Calculated properties

Ru3AuAlB7 (Pm) / PET-OMat-S (machine-learned potential) / atomic volume 10.4 Å³/atom
BaMgSi (P4/nmm) / DFT-PBEsol / atomic volume 27.2 Å³/atom [experiment: volume 27.88 Å³/atom (diffraction)]
Sn3Si3C4Ge2 (P3m1) / rev-vdW-DF2 / atomic volume 16.8 Å³/atom
Sn3Si4Ge7 (Cm) / DFT-PBE / atomic volume 25.3 Å³/atom
GeSi2O6 (C2), -0.8% uniaxial strain along [001] / PW91 / atomic volume 12.9 Å³/atom
Zn₂SeTe (P4̄m2) / DFT-PBE / atomic volume 26.5 Å³/atom
SiO2 (P6222), -3% biaxial strain in the (11-20) plane / PET-OMAD-S (machine-learned potential) / atomic volume 13.5 Å³/atom [experiment: unstrained SiO2 (P6222): volume 13.23 Å³/atom (diffraction)]
Ga2Al2As3Bi (Pm), -0.5% uniaxial strain along [100] / RPBE / atomic volume 27.0 Å³/atom
HfSiC₂ (R3m), biaxially strained by +2% in the (0001) plane / rev-vdW-DF2 / atomic volume 13.6 Å³/atom
K2Ag8Te3Se3 (Pmm2) / MACE-MPA-0 (machine-learned potential) / atomic volume 26.7 Å³/atom
KMgAs (P4/nmm) / DFT-PBEsol / atomic volume 26.3 Å³/atom
rock-salt ZrN, +0.75% uniaxial strain parallel to [001] / AM05 / atomic volume 11.9 Å³/atom [experiment: unstrained ZrN (Fm-3m): volume 11.99 Å³/atom (diffraction)]
AuAlHf₂O₆ (Pmm2), at p = 5 GPa / PET-MAD-S 1.6 (machine-learned potential) / atomic volume 12.7 Å³/atom
TaTi₂PtSi₄ (Pmmm) / MS2 / atomic volume 14.6 Å³/atom
NaNbO₃ (Amm2) / DFT-PBE / atomic volume 12.8 Å³/atom [experiment: NaNbO3 (Pbcm): volume 11.92 Å³/atom (diffraction)]
CaMoS2Cl (I-4m2) / DFT (LDA) / atomic volume 22.7 Å³/atom
VSnSe4 (P3m1), -3% biaxial strain in the (0001) plane / PBE+D3(BJ) / atomic volume 22.0 Å³/atom
CdSiO₃ (C2/m), biaxially strained by -1.5% in the (100) plane / DFT-PBE / atomic volume 12.5 Å³/atom [experiment: unstrained CdSiO3 (P21/c): volume 12.62 Å³/atom (293 K, diffraction)]
MgZn₄O₅ (R3m), biaxially strained by +1.5% in the (0001) plane / MACE-MPA-0+D3(BJ) (machine-learned potential) / atomic volume 12.3 Å³/atom
CoNiCu2 (P3m1), -2.4% biaxial strain in the (0001) plane / EAM (force field) / atomic volume 11.1 Å³/atom
CdHgSSe (R3m), +1.6% uniaxial strain along [0001] / DFT-PBEsol / atomic volume 27.0 Å³/atom
ScTaMo₂ (P2/m), biaxially strained by -1% in the (001) plane / PET-OMAD-S (machine-learned potential) / atomic volume 16.6 Å³/atom
2H-ZnS, -2% uniaxial strain parallel to [112̄0] / SevenNet-0+D3(BJ) (machine-learned potential) / atomic volume 19.4 Å³/atom [experiment: unstrained ZnS (P63mc): volume 19.81 Å³/atom (diffraction)]
MoGeSi (I4mm), +3% uniaxial strain along [110] / PET-OMAD-S (machine-learned potential) / atomic volume 14.3 Å³/atom